Simulation summary

* Co5GaMn6(001) slab (Cmmm): r²SCAN surface energy σ 2.0 J/m²
* CNTa6 (P-31c): r²SCAN V/N 15 Å3/atom
* B4CoLu (Pbam): r²SCAN rigidity modulus 184 GPa, modulus of elasticity in tension 435 GPa
* Ho2Ni2Si (C2/c): r²SCAN V/N 17 Å3/atom
* Ba2S2SiTe2 (P21/m): r2SCAN+rVV10 crystallographic density D_x 4.71 g/cm^3, energy relative to the most stable decomposition products 100 meV/atom, cohesive energy per atom 4.45 eV per atom
* Cs2O2Pb (P-1), gap: G0W0: the Bethe-Salpeter equation (on r2SCAN's bands, from G0W0's gap) calculated optical gap (first bright exciton, based on the G₀W₀ band gap) 3.16 eV
* InO3Ta (C2/m): r²SCAN E_b (hydrogenic donor) 10.2 meV, donor Bohr radius 19.5 Å, ε_static (point-charge screening) 37.0
* FeIr3O8 (Immm): r²SCAN V/N 11 Å3/atom
* N3Na3W (Cc): r2SCAN+rVV10 enthalpy of formation -0.6 eV per atom; vs measured: formation enthalpy -358.7 kJ/mol (high-temperature calorimetry)
* Hf2N3Y2 (R-3m): r²SCAN area-weighted mean surface energy from the Wulff construction 1.339 J/m², Wulff area ratio A_{hkl}/A_total for the dominant form 97 %, equilibrium crystal shape (ECS) flatness 1, crystal elongation from the Wulff construction 1.12, equilibrium morphology sphericity 0.81, 5 nm particle formation energy -1.490 eV per atom
* BNZr2 (Cmcm), N_{i}: r²SCAN E_b of one added N atom 2.17 eV, ΔV on adding one N atom 4.1 Å3, change in total magnetic moment of the cell on adding one N atom 0.00 Bohr magnetons
* BCu2InSe4 (I-4): G0W0 with the Wannier-Mott model (from r2SCAN) (remark: with the binding by the Wannier-Mott model) calculated G0W0+BSE optical gap 1.28 eV, lowest direct excitonic transition energy from G₀W₀ and the Bethe–Salpeter equation 1.28 eV
* NTaZr(110) slab (P4/nmm): r²SCAN non-dissociative H2 adsorption energy with the r2SCAN functional -0.23 eV
* AgCdInS3 (C222): r2SCAN+rVV10 rigidity modulus 15 GPa, modulus of elasticity in tension 41 GPa
* AlAsGaP (R3m), S_{i}: r2SCAN, against HSE06's band edges acceptor ionization energy ΔE_A from the valence band edge 1.96 eV, deepest defect level measured from the nearest band edge 0.14 eV
* Hf3ZrN (Pmn21): r²SCAN crystallographic density D_x 11.37 g/cm^3, energy relative to the most stable decomposition products 9 meV/atom, cohesive energy per atom 6.75 eV per atom, DOS at E_F 0.50 per eV per atom